Simulation summary

MgSnP2 [Pmc2_1] was studied in r²SCAN, where its calculated band-gap energy equals 1.09 eV.
SrTa2O6 [P-31m] was studied in HSE, where its calculated band-gap energy equals 6.06 eV. Experiment gives SrTa2O6 (Pnma) a band gap of 4.4 eV (powder, diffuse-reflection absorption spectroscopy).
Cu2GaCrO4 [P-3m1] was studied in HSE, where its calculated band-gap energy equals 2.89 eV. Experiment gives CuGa0.5Cr0.5O2 (alloy, rhombohedral delafossite, R-3m) a band gap of 2.79 eV (film, 300 K, UV-Vis transmittance).
Within r²SCAN, TaO(PO4) [P4_1] is found to have a calculated band-gap energy of 4.35 eV.
Within HSE, 1T-HfTe2 [P-3m1] is found to have a calculated band-gap energy of 0.00 eV.
Within HSE, RbCuS4 [C2/c] is found to have a calculated band-gap energy of 2.21 eV.
Pb2TiO4 [Imm2] was studied in vdW-DF-cx, where its calculated band-gap energy equals 1.82 eV.
Cu4MgS3 [P-43m] was studied in HSE, where its calculated band-gap energy equals 0.00 eV.
Cs2PbBi2Te5 [R3m] was studied in r2SCAN+rVV10, where its calculated band-gap energy equals 1.05 eV.
Bi2S3 [R-3m] was studied in HSE, where its calculated band-gap energy equals 1.29 eV. Measurements on Bi2S3 (Pnma) find a band gap of 1.3 eV (298 K).
Within HSE, NeCs2PdBr6 [Fm-3m] is found to have a calculated band-gap energy of 1.88 eV.
Li7NbO4F4 [Fmm2] was studied in DD-r2SCANH with spin-orbit coupling, where its calculated band-gap energy equals 5.04 eV.
Na2InO2F [P6_3/mmc] was studied in r²SCAN, where its calculated band-gap energy equals 3.15 eV.
Within HSE, nitronium nitrate (N2O5) is found to have a calculated band-gap energy of 3.17 eV.
Within HSE, Mg3W4Se8Br6 [P312] is found to have a calculated band-gap energy of 2.03 eV.
CsH2PO4 [Fdd2] was studied in r2SCAN+rVV10, where its calculated band-gap energy equals 5.92 eV.
Within G0W0 with spin-orbit coupling, KBaInBr4 [Cc] is found to have a calculated band-gap energy of 5.01 eV.
Within G0W0 with spin-orbit coupling, Sn3PF3 [R3c] is found to have a calculated band-gap energy of 2.02 eV.
Ra3Ba [Pm-3m] was studied in r²SCAN, where its calculated band-gap energy equals 0.00 eV.
Within TASK, BeV2O6 [C2] is found to have a calculated band-gap energy of 3.26 eV.
SiTeSe [Cc] was studied in r2SCAN+rVV10, where its calculated band-gap energy equals 1.79 eV.
CsSrCl3 [Cmcm] was studied in r2SCAN+rVV10, where its calculated band-gap energy equals 5.94 eV.
Within r²SCAN, NaB2P2 [Pmm2] is found to have a calculated band-gap energy of 0.00 eV.
Li3AuN4 [P4/mmm] was studied in GGA-PBE, where its calculated band-gap energy equals 0.00 eV.